DFT results

1. YZn<sub>2</sub>Ga<sub>6</sub> (space group P6/mmm, #191): DFT (r2SCAN) heat of formation -0.07 eV/atom
2. Mo<sub>3</sub>Co<sub>2</sub>Ni (space group P-6m2, #187): DFT (r2SCAN) (remark: doubtful: the cell is unstable against strain in DFT) stiffness matrix element C11 247.5 GPa, stiffness matrix element C12 321.8 GPa, stiffness matrix element C13 133.1 GPa, stiffness matrix element C33 380.2 GPa, stiffness matrix element C44 82.50 GPa
3. AgNaAl<sub>2</sub>Te<sub>4</sub> (space group I-4, #82): DFT-PBEsol heat of formation -0.43 eV/atom
4. Ti<sub>4</sub>CoCu<sub>8</sub>Al<sub>3</sub> (space group P4/mmm, #123), under biaxial strain of +1.6% in the (001) plane, other dimensions fixed: HISS (remark: doubtful: the cells may be in different spin or electronic states, so their differences needn't come from the stated change) mean density of states in a window of roughly ±0.4 eV centred on E<sub>F</sub> 0.361 states/eV per atom, electron spin polarization in an energy window around E<sub>F</sub> 8.23 %, maximum local spin moment 2.385 μB
5. AgCuNiSn (space group Pmmm, #47): DFT (r2SCAN) density 9.686 g/cm^3, nearest-neighbor distance averaged over all atoms 2.663 Å, unit-cell parameter a 3.469 Å, lattice parameter b 4.040 Å, lattice parameter c 4.266 Å, mean bond length between the Ni site and its 12 nearest neighbours 2.783 Å
6. NbV2Si (space group Ama2), +1% biaxial strain in the (100) plane: hybrid DFT (HSE06) mean density of states in a window of roughly ±0.2 eV centred on E<sub>F</sub> 0.826 states/eV per atom, strain energy per atom 3.531 meV per atom, average in-plane normal stress (+ tensile, − compressive) 3.761 GPa
7. TiCoCu (space group I4mm, #107), +2.4% (001) biaxial strain: DFT-PBEsol mean atomic volume 12.6 Å3/atom
8. C<sub>4</sub>H<sub>3</sub>F<sub>2</sub>N (space group Pbca, #61), at a pressure of 1 GPa: DFT (LDA) electron band mass 0.58 mₑ
9. baddeleyite-type ScOF, +2% (001) biaxial strain: DFT-PBEsol (remark: doubtful) directionally averaged hole effective mass (harmonic mean) 1.544 mₑ
10. CoPd<sub>5</sub> (space group R32, #155), -2% (0001) biaxial strain: TASK net spin moment 0.66 μB per atom
11. ordered Mg<sub>0.5</sub>Cd<sub>0.25</sub>Zn<sub>0.25</sub>Se (space group Cm, #8): rVV10 electron band mass 0.11 mₑ
12. Ba<sub>2</sub>SrPbTe<sub>4</sub> (space group P2/m, #10), fixed Ba<sub>2</sub>SrCaTe<sub>4</sub> cell: DFT (r2SCAN) G<sub>VRH</sub> 20.26 GPa, E<sub>VRH</sub> 51.35 GPa, Voigt-Reuss-Hill Poisson ratio ν<sub>VRH</sub> 0.267, polycrystalline longitudinal sound velocity 3.351 km/s, speed of sound (shear waves, polycrystal) 1.888 km/s
13. monoclinic In<sub>2</sub>Ge<sub>2</sub>O<sub>7</sub>, shear strain of +3% between the [001] and [010] directions: r²SCAN+D3(BJ) electron band mass 0.26 mₑ
14. Pt<sub>3</sub>Ir<sub>2</sub>Co<sub>5</sub> (space group P3m1, #156), under biaxial strain of +2.25% in the (0001) plane, other dimensions fixed: DFT (r2SCAN) nearest-neighbor distance averaged over all atoms 2.568 Å, minimum first-shell coordination distance d<sub>min</sub> of Ir 2.623 Å, maximum distance from Ir to its first-shell neighbors 2.843 Å
15. CsTlIn2Cl4 (space group P2/m), on the lattice of RbTlIn2Cl4: hybrid DFT (HSE06) (remark: doubtful) electron band mass 0.41 mₑ
16. AlB2-type CrB<sub>2</sub>, -1.5% (0001) biaxial strain: PET-OMat-S (machine-learned potential) frequency of the lowest Γ-point optical mode (negative values denote imaginary frequencies) 399.4 cm-1
17. TiCoGe (space group P-62m, #189), +1.6% strain applied along the [0001] axis: DFT-PBEsol net spin moment 0.00 μB per atom
18. Hf<sub>5</sub>Cd<sub>4</sub>Al (space group P4/mmm, #123): HSE12s+SOC mean atomic volume 20.7 Å3/atom
19. Na<sub>2</sub>CuF<sub>4</sub> (space group P2<sub>1</sub>/c, #14), +1.2% (010) biaxial strain: DFT (r2SCAN) maximum local spin moment 0.757 μB
20. CaCuAuSn<sub>2</sub> (space group P2/c, #13): DFT (r2SCAN) mean density of states in a window of roughly ±0.4 eV centred on E<sub>F</sub> 0.367 states/eV per atom
21. Rb<sub>3</sub>NbSe<sub>2</sub>Te<sub>2</sub> (space group Fmm2, #42): PBEsol+DMFT long-time d-shell moment in the paramagnet (maximum over sites) 0.000 μB, largest equal-time local magnetic moment of any d shell 1.681 μB
22. IrNi (space group Pm-3m, #221): PET-OMat-S (machine-learned potential) mean atomic volume 12.6 Å3/atom
23. C4H4N8 (space group P21/c), at 4 GPa: r²SCAN+D3(BJ) mean atomic volume 8.6 Å3/atom; vs lab value: C4H4N8 (P21/c) at ambient pressure: volume = 10.18 Å³/atom (100 K, diffraction)
24. montroydite (HgO) (space group Pnma, #62), -2.4% [010] uniaxial strain, lateral dimensions fixed: LDA (VWN) theoretical energy band gap 0.98 eV; vs lab value: unstrained HgO (Pnma): band gap = 1.9 eV (powder)
25. KAlTe<sub>2</sub> (space group P4<sub>2</sub>/m, #84), -3% (001) biaxial strain: hybrid DFT (HSE06) theoretical smallest direct gap 3.033 eV, directionally averaged hole effective mass (harmonic mean) 0.890 mₑ, strain energy per atom 3.231 meV per atom, average in-plane normal stress (+ tensile, − compressive) -0.397 GPa
26. CaPb<sub>2</sub>Br<sub>6</sub> (space group R-3m, #166): rVV10 stiffness matrix element C13 13.42 GPa, stiffness matrix element C33 21.60 GPa, stiffness matrix element C44 8.24 GPa, Voigt-Reuss-Hill Poisson ratio ν<sub>VRH</sub> 0.307
27. Fe2Sn (space group P-3m1), spins alternating (11-20) planes: DFT-PBEsol net spin moment 0.00 μB per atom
28. LaCoInGaBi (space group P1): BEEF-vdW (remark: doubtful: it includes the strain energy of another functional's geometry) heat of formation -0.30 eV/atom
29. Mg<sub>2</sub>PbZnTe<sub>4</sub> (space group Pm, #6): DD-r²SCANH theoretical energy band gap 1.47 eV
30. PbTeO3 (space group P21/c): MACE-MPA-0 (machine-learned potential) (remark: without LO-TO splitting) top zone-centre optical mode 706 cm-1
31. Co<sub>3</sub>P<sub>2</sub>O<sub>8</sub> (space group Cmce, #64): hybrid DFT (HSE06) maximum local spin moment 2.733 μB; vs lab value: Co3P2O8 (P21/c): ordered moment = 3.49 μB (single crystal, for Co, 4.2 K, single-crystal neutron diffraction)
32. alpha-TiCu<sub>4</sub>: PBEsol+DMFT long-time d-shell moment in the paramagnet (maximum over sites) 0.240 μB, largest equal-time local magnetic moment of any d shell 1.688 μB, quasiparticle mass enhancement 1.192